Simulation summary

Q: What does r2SCAN give for Pd3Ni3Ag2Sn4 [P2/m]?
A: The unit-cell edge length a is 5.571 Å, the cell parameter along the b axis is 4.480 Å and the unit-cell parameter c is 7.766 Å.

Task: estimate the PBEsol result for Cu substituting for Pd in Co2Pd [I4/mmm] (20% Cu).
Answer: unit-cell edge length a 2.572 Å, unit-cell parameter c 10.59 Å, average distance from the dopant site to its 12 nearest neighbors 2.582 Å and relative change in mean atomic volume -1.978 %

Task: estimate the PBEsol result for C_N (6-fold site) in Fe2Ba2LiN3 [C2/c] (1 in 12).
Answer: unit-cell edge length a 6.754 Å, cell parameter along the b axis 11.56 Å, unit-cell parameter c 6.658 Å, average distance from the dopant site to its 2 nearest neighbors 1.780 Å and relative change in mean atomic volume 0.868 %

Q: What does r2SCAN give for Sb_Ge (site 3 of 3) in ordered Ge0.625Si0.375 [P-4m2] (1 in 20)?
A: The unit-cell edge length a is 3.970 Å, the unit-cell parameter c is 11.16 Å, the average distance from the dopant site to its 4 nearest neighbors is 2.621 Å and the relative change in mean atomic volume is 1.282 %.

Q: What does r2SCAN give for Au_Ni in NiMg2O4 [Imma] (1 in 8)?
A: The unit-cell edge length a is 5.844 Å, the cell parameter along the b axis is 5.834 Å, the unit-cell parameter c is 8.374 Å, the average distance from the dopant site to its 6 nearest neighbors is 2.007 Å and the relative change in mean atomic volume is 1.738 %.

Task: estimate the r2SCAN result for ordered CdSn0.5Si0.5O3 [R3].
Answer: unit-cell edge length a 5.211 Å and unit-cell parameter c 14.82 Å

Q: What does r2SCAN give for Zn_In in D019 InTi3 (1 in 6)?
A: The unit-cell edge length a is 5.862 Å, the unit-cell parameter c is 4.756 Å, the average distance from the dopant site to its 12 nearest neighbors is 2.881 Å and the relative change in mean atomic volume is -1.585 %.

Task: estimate the r2SCAN result for Pd substituting for Mg in MgMoN2 [P63/mmc] (1 in 8).
Answer: unit-cell edge length a 2.916 Å, unit-cell parameter c 10.62 Å, average distance from the dopant site to its 6 nearest neighbors 2.227 Å and relative change in mean atomic volume 1.428 %

Task: estimate the r2SCAN result for Zn_Ga (site 2 of 2) in ordered In0.5Ga0.5P0.75Sb0.25 [P1] (1 in 8).
Answer: unit-cell edge length a 4.030 Å, cell parameter along the b axis 7.227 Å, unit-cell parameter c 7.199 Å, average distance from the dopant site to its 4 nearest neighbors 2.432 Å and relative change in mean atomic volume -0.532 %

Q: What does r2SCAN give for B substituting for Zn (site 1 of 6) in AgZn3GaS5 [P1] (1 in 12)?
A: The unit-cell edge length a is 6.264 Å, the cell parameter along the b axis is 6.681 Å, the unit-cell parameter c is 10.21 Å, the average distance from the dopant site to its 4 nearest neighbors is 1.973 Å and the relative change in mean atomic volume is -1.755 %.

Q: What does r2SCAN give for alpha-PbO2 [Pbcn]?
A: The unit-cell edge length a is 5.045 Å, the cell parameter along the b axis is 5.949 Å and the unit-cell parameter c is 5.479 Å.
When it is measured, a = 4.948, b = 5.951, c = 5.497 Å (diffraction, on the paper's own axes).

Task: estimate the r2SCAN result for Sb substituting for As in CaYNi2As2 [P-3m1] (5.56% Sb).
Answer: unit-cell edge length a 4.024 Å, unit-cell parameter c 8.080 Å, average distance from the dopant site to its 3 nearest neighbors 2.452 Å and relative change in mean atomic volume 0.928 %

Task: estimate the HSE06 result for Ca2BaPSb [P4mm].
Answer: unit-cell edge length a 5.230 Å, unit-cell parameter c 7.003 Å, density ρ 3.209 g/cm3, average distance from each atom to its closest neighbor 2.923 Å and mean shortest distance from Ba to any other atom 3.066 Å

Task: estimate the r2SCAN result for Rb_Cs in InCs2F5 [P4/mmm] (1 in 8).
Answer: unit-cell edge length a 6.626 Å, unit-cell parameter c 4.240 Å, average distance from the dopant site to its 10 nearest neighbors 3.146 Å and relative change in mean atomic volume -1.311 %

Task: estimate the r2SCAN result for SnZr3 [Cmcm].
Answer: unit-cell edge length a 6.702 Å, cell parameter along the b axis 10.30 Å, unit-cell parameter c 5.181 Å, density ρ 7.288 g/cm3, average distance from each atom to its closest neighbor 2.989 Å and smallest interatomic separation 2.976 Å

Task: estimate the r2SCAN result for Sn substituting for Si (site 2 of 5) in Ge9Si5 [Cm] (1 in 15).
Answer: unit-cell edge length a 17.28 Å, cell parameter along the b axis 3.966 Å, unit-cell parameter c 9.712 Å, average distance from the dopant site to its 4 nearest neighbors 2.586 Å and relative change in mean atomic volume 1.431 %